DFT results

AlBr3 (P21/c) | r²SCAN | E_form: -1.26 eV/atom; vs experimental value: formation enthalpy -511 kJ/mol (298 K)
scheelite-type BaWO4 (#88) | r²SCAN+rVV10, corrected for spin-orbit coupling | E_form: -2.89 eV/atom; vs experimental value: formation enthalpy -407.7 kcal/mol (298 K)
rock-salt HoN | PBE+D3 | E_form: -1.87 eV/atom; vs experimental value: formation enthalpy -356 kJ/mol (rock salt)
inverse Heusler Fe2CoSi (F-43m) | PBE0 | E_form: -0.22 eV/atom
AgTe (#62) | LAK (remark: it relaxed far from the starting structure) | E_form: -0.11 eV/atom
CePt (Cmcm) | r²SCAN | E_form: -1.21 eV/atom; vs experimental value: formation enthalpy -207.6 kJ/mol (298 K, high temperature calorimetry)
Pb4Ga4GeS12 (P-421c) | SCAN | E_form: -0.67 eV/atom
LaPO4 (P21/c) | revTPSS | E_form: -3.06 eV/atom; vs experimental value: formation enthalpy -1994 kJ/mol (powder, 298 K, oxide melt solution calorimetry)
Ag2GeS3 (#36) | revTPSS | E_form: -0.14 eV/atom; vs experimental value: formation enthalpy -198 kJ/mol (298 K, EMF)
V2AlC MAX phase (#194) | vdW-DF-cx | E_form: -0.57 eV/atom; vs experimental value: formation enthalpy -188 kJ/mol (give or take 0.037, at 298 K, from a reaction's equilibrium temperature)
monoclinic CdSiO3 | rev-vdW-DF2 | E_form: -2.23 eV/atom; vs experimental value: formation enthalpy -1189 kJ/mol (monoclinic, 298 K)
topaz-OH (Al2SiO4(OH)2) (#62) | MS2 | E_form: -2.46 eV/atom
LiOH (P4/nmm), on the r2SCAN+rVV10 structure | RPA | E_form: -1.67 eV/atom; vs experimental value: formation enthalpy -487.23 kJ/mol, or -1.6833 eV/atom (298 K)
pyrochlore AgSbO3 | SCAN | E_form: -1.08 eV/atom
1T-PdTe2 | rVV10 | E_form: -0.28 eV/atom; vs experimental value: formation enthalpy -75.75 kJ/mol (298.15 K, solution calorimetry)
CuSe3Br (#53) | AM05 | E_form: -0.13 eV/atom
ZrCl4 (#13) | vdW-DF2 | E_form: -2.11 eV/atom; vs experimental value: formation enthalpy -233 kcal/mol (298 K)
NdScO3 (Pnma) | vdW-DF2 | E_form: -3.84 eV/atom
BaIn2O4 (P21/c) | LAK | E_form: -2.22 eV/atom
orthorhombic BaI2 | HSE06 | E_form: -2.02 eV/atom; vs experimental value: formation enthalpy -602 kJ/mol (298 K)
L12 TmPt3 | vdW-DF2 | E_form: -1.11 eV/atom; vs experimental value: formation enthalpy -364 kJ/mol (give or take 0.022, by direct synthesis calorimetry)
CaBi2 (Cmcm) | r²SCAN+D4 | E_form: -0.64 eV/atom
C15 GdAl2 | B3LYP | E_form: -0.58 eV/atom
PbFe12O19 (#194) | r²SCAN+D4 | E_form: -1.70 eV/atom